First-principles data

1. PbO-type FeTe, 2D sheet, 3 layers: PBE magnetization M 0.99 μB per atom
2. tetragonal NbO4V(1 0 0) slab (P-421m), 7.0 Å film: LDA magnetization M 0.21 μB per atom
3. CdCl2-type NiCl2 (R-3m): PBE+D2 magnetization M 0.67 μB per atom
4. Co2FeAl (Fm-3m), (110) surface, 6.0 Å film: PBEsol magnetization M 1.22 μB per atom
5. fcc Co: RPBE magnetization M 1.70 μB per atom [expt.: saturation moment per atom = 1.7 μB (fcc, bulk phase value)]
6. AlTi, (110)-cut slab, about 8 Å thick ({100} on the underlying cubic axes), with Hg for the outermost Al: PBEsol magnetization M 0.05 μB per atom
7. monoclinic O4TiV(0 1 0) slab (Pc), 4.6 Å film: PBE magnetization M 0.17 μB per atom
8. cubic CoCu2(1 1 1) slab (Fm-3m), 12.8 Å film: PBE (remark: doubtful: the cells may differ in a second way, such as a distortion that only some of them made, so their differences needn't come from the stated change) magnetization M 0.53 μB per atom
9. tetragonal Fe4Ni (I4/m): r2SCAN magnetization M 2.33 μB per atom [expt.: Fe0.8Ni0.2 (alloy): saturation moment per atom = 2.22 μB]
10. NiFe (R-3m): LDA magnetization M 1.41 μB per atom [expt.: Fe0.5Ni0.5 (alloy, Fm-3m): saturation moment per atom = 1.65 μB (magnetisation)]
11. tetragonal CoHfNiSi2(1 0 0) slab (I-4m2), 5.5 Å film: LDA magnetization M 0.01 μB per atom
12. Mn2FeGe (Ama2), (100) surface, 8.3 Å film: rVV10 magnetization M 1.40 μB per atom
13. weberite-type F7GaNa2Ni: optB88-vdW (remark: not the ground state) magnetization M 0.18 μB per atom
14. L12 Fe3Pt(1 1 1) slab, 6.4 Å film: PBE magnetization M 2.21 μB per atom
15. rhombohedral CoIrMo3W3 (R3): LDA magnetization M 0.16 μB per atom
16. orthorhombic BCoFe(0 1 0) slab (Ima2), 5.0 Å film: WC magnetization M 1.03 μB per atom